{"formula": "tetragonal BiAu2BaSb", "sg": "#129", "xc": "LDA", "average volume per atom [Å^3/atom]": 27}
{"formula": "orthorhombic GaPd2Sr2(100) surface", "sg": "#43", "case": "10.1 Å film", "xc": "r2SCAN", "remark": "doubtful: it includes the strain energy of another functional's geometry", "surface energy [J m⁻²]": 0.9}
{"formula": "monoclinic AuLaBaTe3", "sg": "#11", "case": "neutral lithium at an interstitial site (Li_i), 24-atom cell, from the pure elements", "xc": "PBEsol", "remark": "doubtful", "E_f [eV]": -0.8}
{"formula": "ScPdAu4", "sg": "C2/m", "case": "(010) surface, 17.3 Å film", "xc": "r2SCAN", "DOS within ~0.2 eV of EF [states/eV per atom]": 0.407}
{"formula": "monoclinic TcSrO3", "sg": "#12", "xc": "PBEsol", "average volume per atom [Å^3/atom]": 15}
{"formula": "monoclinic Sn2Au3Pd2(100) surface", "sg": "#12", "case": "9.2 Å film", "xc": "r2SCAN", "average nearest-neighbour interatomic distance [angstrom]": 2.710, "extent of the slab's atomic coordinates along the surface normal [angstrom]": 7.270, "minimum distance between any two atoms [angstrom]": 2.640}
{"formula": "monoclinic GaSc3Mg2O8", "sg": "#8", "case": "neutral antisite gallium on the scandium sublattice (GaSc) (site 1 of 3), 28-atom cell, from the pure elements", "xc": "SG4", "remark": "doubtful: it includes the strain energy of another functional's geometry", "E_f [eV]": 4.9}
{"formula": "hexagonal InNi3", "case": "vanadium-for-indium substitution, 1 in 6", "xc": "r2SCAN", "remark": "doubtful: the average over energy may be far from the value at the Fermi level itself, and can even change the other way", "DOS within ~0.4 eV of EF [states/eV per atom]": 0.922}
{"formula": "monoclinic zinc(II) sulfide (ZnS)", "sg": "#8", "case": "selenium-for-zinc substitution (SeZn) (site 2 of 5), 1 in 15", "xc": "r2SCAN", "energy of substitution [eV]": 4.0}
{"formula": "orthorhombic neodymium scandium oxide (NdScO3)", "sg": "#62", "case": "(001) slab, 11.1 Å film", "xc": "PBEsol", "magnetic moment [μB per atom]": 0.6}
{"formula": "HfMn8Al3", "sg": "P3m1", "case": "neutral Hf-on-Al antisite (next to 3 Al, 1 Hf and 12 Mn), 36-atom cell", "xc": "r2SCAN", "remark": "doubtful", "mean outward NN displacement Δr around the defect [angstrom]": 0.034, "largest displacement magnitude among host-lattice atoms [angstrom]": 0.084}
{"formula": "Co2Ni7PtPd2", "sg": "I4mm", "xc": "PET-OMat-S (machine-learned potential)", "ΔEf [eV per atom]": 0.0}
{"formula": "MoP2", "sg": "Cmc21", "case": "Lu substituting for Mo, 1 in 12", "xc": "mBEEF", "remark": "doubtful: it includes the strain energy of another functional's geometry", "energy of substitution [eV]": 0.6}
{"formula": "B20 iron monogermanide", "sg": "#198", "xc": "HSE06", "theoretical band-gap energy [eV]": 0.0, "observed": "band gap = 0 eV (a metal, no gap)"}
{"formula": "monoclinic PbIn2HgCl4", "sg": "#12", "xc": "HSE06", "theoretical lowest direct bandgap [eV]": 2.768}
{"formula": "orthorhombic H2MoO3Cl2", "sg": "#31", "case": "tungsten-for-molybdenum substitution (WMo), 1 in 4", "xc": "LDA", "remark": "doubtful: it includes the strain energy of another functional's geometry", "energy of substitution [eV]": -0.6}